Calculated properties

r2SCAN meta-GGA gives La [Im-3m] a volume of 38.6 Å³/atom. Experiment gives La (Fm-3m) a volume of 37.30 Å³/atom (diffraction).

DFT (PBE) predicts that Ti$_4$CuLiS$_8$ [No. 216] has an enthalpy of formation of -1.27 eV atom⁻¹.

MACE-MPA-0 (machine-learned potential) gives NiPtFe [No. 44] a compression modulus of 215 GPa.

LDA (VWN) predicts that Ni$_4$MnCo$_2$Fe [No. 115] has a D(E) averaged from about 0.2 eV below to about 0.2 eV above E$_F$ of 1.119 states/eV per atom, a degree of spin polarisation around E$_F$ of -0.92 % and a largest local spin magnetic moment μ$_{spin}$ of 2.649 Bohr magnetons.

DFT (PBE) predicts that K2NiF4-type ZrBa$_2$O$_4$ (uniaxial strain ∥ [110]: +3%) has a volume of 17.5 Å³/atom. Experimentally, unstrained ZrBa2O4 (I4/mmm) has a volume of 17.16 Å³/atom (diffraction).

DFT (PBEsol) gives tetragonal Ruddlesden–Popper La4310 (remark: doubtful) a largest local spin magnetic moment μ$_{spin}$ of 0.244 Bohr magnetons.

vdW-DF-cx gives CaAl2S4 [Fd-3m] a compression modulus of 73 GPa.

PET-OMat-S (machine-learned potential) predicts that hexagonal close-packed metallic rhodium has a volume of 14.1 Å³/atom. In experiments on Rh (Fm-3m), the volume is 13.75 Å³/atom (diffraction).

PBE+U gives FeTlSe$_2$O$_8$ [No. 150] a net magnetization of 0.42 μ_B/atom.

DFT (PBEsol) gives NiPt$_2$Fe [No. 123] (uniaxial strain ∥ [001]: -1%) a D(E) averaged from about 0.2 eV below to about 0.2 eV above E$_F$ of 0.866 states/eV per atom, a Fermi-surface average of v$_F$ of 3.512 10⁵ m/s, a degree of spin polarisation around E$_F$ of -53.46 %, a largest local spin magnetic moment μ$_{spin}$ of 3.095 Bohr magnetons, a strain energy per atom of 0.802 meV per atom and a uniaxial tensile stress (negative in compression) of -1.855 GPa.

CHGNet 0.3.0 (machine-learned potential) gives ZnCoOTe [No. 156] a softest optical mode frequency at q = 0 (negative if unstable) of 39.44 cm-1.

DFT (PBEsol) gives Zr2NbCN2 [Immm] (on the lattice of Ti2NbCN2) a D(E) averaged from about 0.2 eV below to about 0.2 eV above E$_F$ of 0.283 states/eV per atom.

DFT (PBE) gives hexagonal gadolinium(III) oxide (remark: without LO-TO splitting) a top zone-centre optical mode of 452 cm-1. When Gd2O3 (Ia-3) is measured, the highest zone-centre phonon is 569 cm⁻¹ (powder, Raman).

PBEsol+D3 gives ordered Ga$_{0.25}$Al$_{0.75}$N [No. 215] (at 4 GPa) a calculated E$_{gap}$ of 3.32 eV. Measurements on Ga0.25Al0.75N (alloy, wurtzite, P63mc) find a band gap of 5.25 eV (film, 300 K, deep-UV photoluminescence).

DFT (PBEsol) predicts that κ-aluminium oxide (remark: doubtful) has a hole conductivity effective mass (directional harmonic mean) of 4.573 m_0.

PBE0 gives antimony(III) sulfide (Sb$_2$S$_3$) [No. 62] (uniaxial strain ∥ [010]: -1.5%) a calculated smallest direct gap of 2.406 eV. Experimentally, unstrained Sb2S3 (Pnma) has a smallest direct gap of 1.72 eV (single crystal, direct, optical absorption).

rigid-ion Morse (force field) gives ilmenite-type zinc metatitanate (+2.4% uniaxial deformation along [11$\bar{2}$0], cell otherwise fixed) a strain energy per atom of 5.846 meV per atom and a uniaxial tensile stress (negative in compression) of 7.341 GPa.

DFT (PBE) predicts that CrRb$_7$As$_4$ [No. 31] has an enthalpy of formation of -0.27 eV atom⁻¹.

RPBE gives MoSi2-type CuHf$_2$ [No. 139] (uniaxial strain ∥ [001]: +2.4%) a calculated E$_{gap}$ of 0.00 eV.

DFT (PBEsol) gives Ga$_5$InN$_6$ [No. 8] (+3% uniaxial deformation along [001], cell otherwise fixed) an effective mass of electrons of 0.12 m_0.

PBE+D3(BJ) predicts that MoWS$_2$Se$_2$ [No. 164] (+1% uniaxial deformation along [1$\bar{1}$00], cell otherwise fixed) (remark: doubtful: the gap is so narrow that the bands may be inverted) has a hole conductivity effective mass (directional harmonic mean) of 0.991 m_0.

DFT (PBE) gives KAlF4 [I-4m2] a calculated density of 2.343 g/cm^3, an average nearest-neighbour interatomic distance of 1.892 angstrom, a cell parameter a of 7.315 angstrom, a length of lattice vector c of 3.764 angstrom and an average nearest-neighbor distance at the 4-coordinate Al site of 1.705 angstrom.

DFT (PBE) predicts that ZnTlScO4 [R3m] has an effective mass of electrons of 0.22 m_0.

DFT (PBE) gives Zr$_2$CN [No. 123] (+2.4% isotropic strain within the (001) plane) a cell parameter a of 3.370 angstrom, a length of lattice vector c of 4.604 angstrom, a calculated density of 6.619 g/cm^3, an average nearest-neighbour interatomic distance of 2.302 angstrom, a shortest N–neighbor distance in the first coordination shell of 2.302 angstrom and a longest N–neighbour distance in the first coordination sphere of 2.383 angstrom.

MACE-MPA-0 (machine-learned potential) gives Pt$_7$Ga [No. 225] a compression modulus of 237 GPa.

DFT (PBE) predicts that lanthanum yttrium oxide (LaYO$_3$) [No. 156] (uniaxial strain ∥ [1$\bar{1}$00]: -1.5%) has an avg. transverse strain ε$_T$ of 0.774 %.

MACE-MPA-0 (machine-learned potential) predicts that bismuth manganite (BiMnO$_3$) [No. 160] has a volume of 13.2 Å³/atom.

PBE+D3(BJ) predicts that zinc dichloride (ZnCl$_2$) [No. 166] has a static k value of 9.4.

DFT (PBE) predicts that Nb$_2$Se$_3$ [No. 11] (+2.4% uniaxial deformation along [100], cell otherwise fixed) has an average nearest-neighbour interatomic distance of 2.594 angstrom, a shortest Se–neighbor distance in the first coordination shell of 2.535 angstrom and a longest Se–neighbour distance in the first coordination sphere of 3.111 angstrom.

DFT (PBE) gives cubic magnesium germanide an effective mass of electrons of 0.21 m_0. Experiment gives it an electron mass of 0.18 m_e (density-of-states).

MACE-MPA-0 (machine-learned potential) predicts that ordered Zn$_{0.25}$Cd$_{0.75}$Te [No. 215] (-3.6% uniaxial deformation along [110], cell otherwise fixed) has a strain energy per atom of 8.667 meV per atom and a uniaxial tensile stress (negative in compression) of -2.261 GPa.

DFT (PBE) gives NiCo$_3$Si$_8$ [No. 47] a volume of 12.9 Å³/atom.